PBE0 predicts that Ba3Be3AsP2H3 (R3) has a calculated band gap of 2.8 eV. PBEsol+DMFT gives NiZn2Si (I4/mmm) a calculated band gap of 0.0 eV. TPSS predicts that monoclinic InN4ScY2 (C2/m, no. 12) has a calculated band gap of 1.0 eV. DD-RSH-CAM predicts that NaAlGeO4 (I-4) (on the lattice of NaGaGeO4) has a calculated band gap of 8.8 eV. hybrid DFT (HSE06) predicts that tetragonal H4LaLu (P4/mmm, no. 123) (superlattice with 1/1 periodicity) has a calculated band gap of 0.0 eV. hybrid DFT (HSE06) gives tetragonal CuGaHg2Se4 (I-4, no. 82) a calculated band gap of 0.5 eV. r²SCAN+D3(BJ) gives rhombohedral HgMgS2 (R-3m, no. 166) a calculated band gap of 1.8 eV. LMBJ predicts that tetragonal Ga5PSb4 (I-4, no. 82) has a calculated band gap of 1.1 eV. r²SCAN+rVV10 gives antiperovskite Ba3OSn (Pm-3m, no. 221) a calculated band gap of 0.0 eV. HISS gives orthorhombic C4Ge3Si3 (Imm2, no. 44) a calculated band gap of 0.0 eV. MS0 gives cubic CaNaSb (F-43m, no. 216) (at the lattice parameters of NaCaAs) a calculated band gap of 1.9 eV. hybrid DFT (HSE06) predicts that tetragonal BaCa2IrLa (P4/mmm, no. 123) (at the lattice parameters of BaCa2LaNi) has a calculated band gap of 0.0 eV. Experiment gives Hf2InC (211 MAX phase, P63/mmc) at ambient pressure a band gap of 0 eV (a metal, no gap). WC predicts that Hf2InC MAX phase (P63/mmc) (at 12 GPa) has a calculated band gap of 0.0 eV. When CaF2 (Fm-3m) is measured, the band gap is 11.6 eV. DD-r²SCANH predicts that CaF2 (Fm-3m) has a calculated band gap of 12.8 eV. DFT (r2SCAN) gives rhombohedral Pb2S3SeSn2 (R-3m, no. 166) (uniaxial strain ∥ [0001]: -4.5%) a calculated band gap of 0.0 eV. v2-sregTM predicts that Ti4S3Se3Te2 (P3m1) has a calculated band gap of 0.0 eV. DFT (r2SCAN) gives orthorhombic BSe (Fmm2, no. 42) a calculated band gap of 2.2 eV. sX-LDA predicts that rhombohedral AlInSe2 (R3m, no. 160) has a calculated band gap of 0.0 eV. HISS predicts that rhombohedral Cu3Mg2Sb (R-3m, no. 166) has a calculated band gap of 0.0 eV. LC-ωPBE predicts that monoclinic KRbSe5 (Cm, no. 8) has a calculated band gap of 5.6 eV. r²SCAN+rVV10 predicts that trigonal S2Se2SnV (P-3m1, no. 164) has a calculated band gap of 0.0 eV. rev-vdW-DF2 predicts that monoclinic CaGeIn2Si (C2/m, no. 12) has a calculated band gap of 0.0 eV. r²SCAN+rVV10 gives Sc2ZrN3 (I4/mmm) a calculated band gap of 0.0 eV. Measurements on unstrained AsCu3S4 (Pmn21) find a band gap of 1.24 eV. hybrid DFT (HSE06) gives enargite AsCu3S4 ((100) in-plane biaxial strain of -0.5%) (remark: doubtful: the result may owe much to the strain of another method's geometry) a calculated band gap of 1.0 eV.